At the LDA level, hexagonal SbSe4V (#187) (-1% (0001) biaxial strain) shows a magnetic moment of 0.1 μB per atom. According to PET-MAD-S 1.6 (machine-learned potential), rhombohedral ordered In2S1.5Se1.5 (#155) (-1.2% (10-10) biaxial strain) has an energy relative to the unstrained cell of 1.996 meV/atom and a mean in-plane stress, positive in tension of -1.140 GPa. According to MACE-MPA-0 (machine-learned potential), tetragonal intermetallic Fe2Pt3Ni3 (#99) has a lowest optical phonon at the zone centre (negative if imaginary) of 95.45 cm⁻¹. At the AM05 level, Mg2Pb (Fm-3m) (on the lattice of Mg2Sn) shows a lowest optical phonon at the zone centre (negative if imaginary) of 187.7 cm⁻¹. At the PBE level, C15 Co2Nb (#227) (-2% (001) biaxial strain) shows a density of 9.426 g/cm³, a mean distance to the nearest neighbour of 2.465 Å, a shortest distance from Nb to its first shell of neighbours of 2.740 Å, a longest distance from Nb to its first shell of neighbours of 2.890 Å and a strain normal to the (001) plane of 1.999 %. According to r2SCAN+rVV10, Mo2V2S7Se (Pm) (-3% uniaxial strain along [001]) has a density of states within about 0.4 eV of the Fermi level of 0.190 states/eV per atom, a spin polarisation near the Fermi level of -43.19 % and a largest spin moment on one atom of 0.926 μB. At the PBEsol level, cubic NbO3Sr ((001)-plane biaxial strain: -2.25%, cell clamped out of plane) (remark: doubtful) shows a density of states within about 0.2 eV of the Fermi level of 0.221 states/eV per atom. Measurements on unstrained Bi4GeTe7 (layered, alternating Bi2Te3 quintuple and GeBi2Te4 septuple layers, PbBi4Te7 type, P-3m1) find a band gap of 0.17 eV (single crystal, 23 K, ARPES). According to GLLB-SC, trigonal Bi4GeTe7 (#164) (-1% (0001) biaxial strain) has a calculated smallest direct gap of 0.883 eV. At the PBEsol level, trigonal magnesium cadmium zinc oxide Mg2Cd3Zn3O8 (#156) (uniaxial strain ε = -2.4% along [0001]) (remark: doubtful: the gap is so narrow that the bands may be inverted) shows a hole mass (harmonic mean over directions) of 0.610 m_e. At the r²SCAN level, orthorhombic potassium tantalum bismuth oxide K2TaBiO6 (#38) shows a formation energy of -2.1 eV per atom. According to PBE, monoclinic aluminum tantalum niobium oxide Al2TaNbO8 (#8) (+1.5% (001) biaxial strain) (remark: doubtful) has a hole mass (harmonic mean over directions) of 3.123 m_e. According to GW (G₀W₀@PBE), trigonal C4Si3Ti (#156) (uniaxial strain ε = -4.5% along [11-20]) has a calculated band gap of 1.6 eV. At the MACE-MPA-0 (machine-learned potential) level, hexagonal cesium manganese iodide (CsMnI3) (#194) (+3% (0001) biaxial strain) shows an energy relative to the unstrained cell of 5.936 meV/atom and a mean in-plane stress, positive in tension of 0.697 GPa. At the PBE level, Ti8Al4CN3 (P2/m) (+3% biaxial strain in the (001) plane) shows a longest distance from N to its first shell of neighbours of 2.114 Å and a strain normal to the (001) plane of -1.823 %. At the LDA level, PbFCl (F-43m) shows a lowest optical phonon at the zone centre (negative if imaginary) of 51.16 cm⁻¹. Measurements on LaScO3 (Pnma) find a volume of 13.31 Å³/atom (diffraction). According to SevenNet-0 (machine-learned potential), tetragonal lanthanum scandate (LaScO3) (#140) has a volume of 13 Å³ per atom.